Calculated properties

Experiment gives GaCoFe2 (Fm-3m) a volume of 11.99 Å³/atom (diffraction). According to optB86b-vdW, GaCoFe2 in #216 has a cell volume per atom of 11 Å³/atom.
At the r2SCAN+D3 level, kagome Sn2Fe3 shows a cell volume per atom of 16 Å³/atom.
Measurements on Tl2O (R-3m) find a volume of 22.51 Å³/atom (diffraction). According to PBE0, Tl2O in R-3m has a cell volume per atom of 24 Å³/atom.
Experiment gives Ni2Si (Pnma) a volume of 10.92 Å³/atom (diffraction). According to revPBE, Ni2Si in Pnma has a cell volume per atom of 11 Å³/atom.